Within LDA, TaNbAs3P (Cm) is found to have a calculated band gap of 0.00 eV. monoclinic KAg3Se2 (C2/m, no. 12) was studied in mBJ, where its calculated band gap equals 0.91 eV. Experiment gives it an optical gap of 1.0 eV (roughly, an indirect gap, at an unstated temperature, by UV–vis spectroscopy). Within PBE, orthorhombic AgBiS (Pnma, no. 62) is found to have a calculated band gap of 0.00 eV. Within HSE06, a (110)-oriented tetragonal VNbO4 surface (I41md, no. 109) (9.4 Å thick film) is found to have a calculated band gap of 2.31 eV.